Simulation summary

MACE-MPA-0 (machine-learned potential) run on K3SbS4 in I-43m finished: volume = 31.0 Å³ per atom; vs experiment: K3SbS4 (Cmc21): volume = 29.12 Å³/atom (diffraction)